First-principles data

Crystal	Space group	Case	Functional	Remark	Volume [Å³/atom]	lab value
bcc tin	-	at 1.5 GPa	vdW-DF2	-	32.1	Sn (I41/amd) at ambient pressure: volume = 27.05 Å³/atom (diffraction)
Ba2ZrBiO6	P21/c	-	DFT (PBEsol)	-	15.5	-
CoNi7B4	Cmm2	-	HSE06 hybrid DFT	doubtful	8.6	-
CrIrTe	Cmcm	-	rVV10	-	20.9	-
Pb3CdS4	Pmn21	-	HSE06 hybrid DFT	-	25.6	-
Pt5AgP	P4/mmm	-	r2SCAN meta-GGA	-	15.5	-
KTaF6 (potassium hexafluorotantalate)	P42/mcm	-	PET-MAD-S 1.6 (machine-learned potential)	-	16.6	-
SnAsSe	Pnna	-	rev-vdW-DF2	-	29.1	-
PdRu8	I4/mmm	-	DFT (PBEsol)	-	13.5	-
Ti4Ru5Al	P4/mmm	+1.2% [100] uniaxial strain	DFT (PBEsol)	-	14.0	-
YNi4Cd	F-43m	+1% biaxial strain in the (001) plane	PET-OMat-S (machine-learned potential)	-	14.6	-
orthorhombic lanthanum cuprate	-	-	SevenNet-0 (machine-learned potential)	-	14.0	volume = 13.58 Å³/atom (diffraction)
Mg3Ni2PdGa3	P-6	-	optPBE-vdW	doubtful: it relaxed to a cell whose proportions differ from the given one's by over 8%	15.8	-
WMnFeZn	F-43m	-	DFT (PBEsol)	-	12.2	-
La2Ni2In	P4/mbm	-	r2SCAN meta-GGA	-	22.5	-
AuAgIn2	P3m1	at 2 GPa	MACE-MPA-0 (machine-learned potential)	doubtful: it relaxed to a cell whose proportions differ from the given one's by over 8%	21.3	-